Computed values

We ran PBEsol on Co2Ti5Ta in P-4m2 (remark: without LO-TO splitting) and found that its highest phonon wavenumber at q = 0 (without LO–TO splitting) is 322 cm-1.
We ran PBEsol on Mo2CaBaO8 in I-4 and found that its formation enthalpy is -2.60 eV/atom.
When RuIrMnTi in P4/nmm is calculated with PET-OMat-S (machine-learned potential), the average volume per atom is 14.4 Å³/atom.
When In2Ge2O7 in C2/m (at 9 GPa) is calculated with PBEsol, the bulk modulus B0 is 158 GPa.
When L12 Pb3U is calculated with PBEsol, the electronic density of states near the Fermi level (within about 0.4 eV) is 1.984 states/eV per atom, the VRH shear modulus G is 25.61 GPa, the VRH-averaged elastic modulus E is 68.08 GPa, the highest spin moment of any atom is 2.410 μB, the Poisson's ratio (Voigt–Reuss–Hill average) is 0.329 and the isotropic aggregate VP is 2.737 km s⁻¹. When Pb3U (Pm-3m) is measured, the ordered moment is 1.7 μB (AuCu3 type, for U, neutron diffraction or Mössbauer).
When WGaAlO6 in P-31c is calculated with DD-RSH-CAM, the calculated band gap Eg is 4.74 eV.
We ran HSE06 on Ti2CaBaO6 in Pmm2 and found that its calculated band gap Eg is 3.77 eV.
When carbon diselenide in Pbcn is calculated with rev-vdW-DF2, the average volume per atom is 29.1 Å³/atom.
We ran PBEsol on RuFe2ZnC in P4/mmm (at 15 GPa) and found that its average volume per atom is 10.6 Å³/atom.
We ran PET-OMAD-S (machine-learned potential) on PbHgSeTe in P3m1 and found that its formation enthalpy is -0.15 eV/atom.
When Ag5Ge in Amm2 is calculated with r2SCAN, the average volume per atom is 17.4 Å³/atom.
When C3H9ClSi in P21/m (under 8 GPa pressure) is calculated with r²SCAN+D3(BJ)-ATM, the average volume per atom is 7.8 Å³/atom. As measured, C3H9ClSi (P21/m) at ambient pressure has a volume of 11.72 Å³/atom (157 K, diffraction).
We ran PBEsol on PbVO2 in R-3m (remark: doubtful: two programs disagree under PBEsol) and found that its highest spin moment of any atom is 1.667 μB.
We ran PBEsol+DMFT on Ir3Co3Cr2 in Fmmm (+2.25% [100] uniaxial strain) and found that its calculated band gap Eg is 0.00 eV.
When GaLaB2O6 in R-3 (in the YGaB2O6 lattice) is calculated with r2SCAN, the conduction-band effective mass is 1.46 m_0.
We ran r2SCAN on MgLaIrGe2 in I-4m2 (+3.6% uniaxial strain along [001], other dimensions held) and found that its electronic density of states near the Fermi level (within about 0.2 eV) is 0.447 states/eV per atom, its elastic strain energy is 13.47 meV per atom and its uniaxial normal stress (compression negative) is 5.745 GPa.